* rhombohedral Bi2Te3 (R-3m, No. 166): vdW-DF-C09 mean atomic volume 34.3 Å^3/atom [measured: volume = 33.87 Å³/atom (diffraction)]
* orthorhombic Na2Au2TeSe (Amm2, No. 38), (010) facet, 9.3 Å thick: MACE-MPA-0 (machine-learned potential) (remark: doubtful) surface energy σ 0.11 J/m²
* tetragonal ordered Al0.5Ga0.5P (P-4m2, No. 115): LDA (remark: doubtful: it includes the strain energy of another functional's geometry) AlP–GaP mixing energy (F-43m endmembers as reference) 4.075 meV/atom
* chalcopyrite BeSiAs2 (I-42d): r2SCAN+D3(BJ) computed maximum bandgap in the neighbourhood of the Fermi energy 1.324 eV, computed occupied-unoccupied gap 1.324 eV